formula	symmetry	system	method	remark	result	measured
Fe6AsP2	P-6	-	PET-OMat-S (machine-learned potential)	-	formation energy -0.3 eV/atom	-
NiAs-type PdSb	-	-	GGA-PBE	-	volume 22 Å³/atom	volume 20.10 Å³/atom (diffraction)
CaAu2Cd	-	film, in (110) orientation,, ca. 7 Å thick, outermost calcium exchanged for indium	r2SCAN meta-GGA	-	calculated band gap 0.0 eV	-
TiNbSi4	Pmma	(100) surface, 3.6 Å film	DFT-LDA	doubtful: it includes the strain energy of another functional's geometry	surface energy 2.1 J/m2	-
half-Heusler CdCuSb	-	neutral cadmium vacancy defect (VCd), 24 atoms per supercell, pure elements as reference	MACE-MPA-0 (machine-learned potential)	-	formation energy 0.4 eV	-
(1 1 0) NbMoCr2N2 surface	P4mm, No. 99	slab thickness = 8.5 Å	GGA-PBE	doubtful	work function 4.0 eV	-
alpha-Sc	-	-	GGA-PBE	-	density of states within about 0.2 eV of the Fermi level 2.021 states/eV per atom; mean Fermi velocity 2.260 10⁵ m/s	-
Ga2AlAs3	Pm, No. 6	-	GGA-PBEsol	-	mean distance from As to its 4 nearest neighbours 2.453 Å	-
B20 NiSi	P213	(001) surface, 4.5 Å film	WC	-	density of states within about 0.2 eV of the Fermi level 0.390 states/eV per atom	-
B4SbAs3	P-43m, No. 215	-	HSE06 hybrid DFT	-	calculated band gap 1.7 eV	-
(1 0 0) β-Ga2O3 surface	-	slab thickness = 17.9 Å	RPBE	-	electron affinity 4.5 eV	electron affinity 4 eV (single crystal, (100) face, photoemission spectroscopy)
InGa3P3As	P1, No. 1	neutral gallium vacancy defect (VGa) (site 3 of 3), 32 atoms per supercell, pure elements as reference	GGA-PBEsol	-	formation energy 4.0 eV	-
BiSbTe3	Cm, No. 8	2D sheet, 1 ML	SevenNet-0+D3(BJ) (machine-learned potential)	-	formation energy -0.1 eV/atom	-
HfZrO4	Cmmm, No. 65	-	TPSS	doubtful: it includes the strain energy of another functional's geometry	formation energy -3.5 eV/atom	-
TiIrO4	Cmmm, No. 65	neutral oxygen vacancy defect (VO) (next to 1 Ir and 2 Ti), cell size N_atoms = 24	GGA-PBEsol	-	mean outward shift of the defect site's first shell of neighbours -0.041 Å; largest shift of a host atom 0.517 Å	-
Li2TaNbO6	R3	Hf substituting for Nb, 1 in 4	RPBE	-	calculated widest gap near the Fermi level 3.425 eV; calculated gap between filled and empty levels 0.000 eV	-